| compound | space group | system | method | remark | V/N [Å3/atom] | measured |
|---|---|---|---|---|---|---|
| Y₆Ru₄ZnCd | P4/mmm, tetragonal | under 2 GPa pressure | DFT-r2SCAN | - | 20.7 | - |
| Cu₂HgSnS₄ | I-42m, tetragonal | - | DFT (LDA) | - | 20.2 | - |
| GaAsO4 | C2/m | - | DFT-r2SCAN | - | 11.0 | GaAsO4 (P3121): volume 13.61 Å³/atom (173 K, diffraction) |
| Ta4W3Ru | C2/m | - | MACE-MPA-0 (machine-learned potential) | - | 16.8 | - |
| CH₇Ga₃O | P-1, triclinic | under 1.5 GPa pressure | r2SCAN+D3(BJ) | - | 12.5 | - |
| Ru₃WGe₄ | R3, rhombohedral | - | DFT-PBEsol | - | 14.4 | - |
| CoGa2Al6 | P-62m | - | MACE-MPA-0 (machine-learned potential) | - | 15.7 | - |
| V5S8 | C2/m | - | MACE-MPA-0 (machine-learned potential) | - | 16.4 | - |
| BAl6P2As5 | Imm2 | +1% biaxial strain in the (001) plane | DFT-r2SCAN | - | 21.1 | - |
| C22H25Br2NO2S2Ge | P-1 | - | r2SCAN+D3(BJ) | - | 11.0 | - |
| FeMnCo₂Ni₈ | P-31m, trigonal | - | r2SCAN+rVV10 | - | 10.8 | - |
| Sc₂GeSe₄ | P1, triclinic | P1-type order, 50% pairs of dissimilar atoms | DFT-PBEsol | - | 23.3 | - |
| MnFe₂Ni | P4/mmm, tetragonal | (001) in-plane biaxial strain of -1.6% | DFT-r2SCAN | doubtful | 12.0 | - |
| NiAg8 | I4/mmm | - | DFT-r2SCAN | - | 16.5 | - |
| GaAl₄BAs₆ | P3m1, trigonal | - | DFT-r2SCAN | - | 21.4 | - |
| Zr₄PdPtNi₂Si₄ | Pm, monoclinic | - | DFT-r2SCAN | - | 17.5 | - |
| NiCuAl₂ | Imm2, orthorhombic | - | DFT-PBEsol | - | 12.7 | - |
| HfZr₂TiO₈ | C222, orthorhombic | (010) in-plane biaxial strain of +1.5% | DFT (LDA) | - | 13.3 | - |
| Ag₂Co₅Cu | Cmmm, orthorhombic | - | DFT (LDA) | - | 11.7 | - |
| LaAlO | P4/nmm | +1% biaxial strain in the (001) plane | DFT-PBEsol | - | 22.2 | - |
| ZrC₁₂ | Fm-3m, cubic | - | DFT-r2SCAN | - | 7.1 | - |
| CsK₃S₂ | P-4m2, tetragonal | - | DFT-PBEsol | - | 35.5 | - |
| ZnGa₂S₄ | P-3m1, trigonal | - | r2SCAN+D3(BJ) | - | 20.2 | - |
| Cu₂CdSiSe₂Te₂ | Fmm2, orthorhombic | - | DFT-r2SCAN | - | 25.1 | - |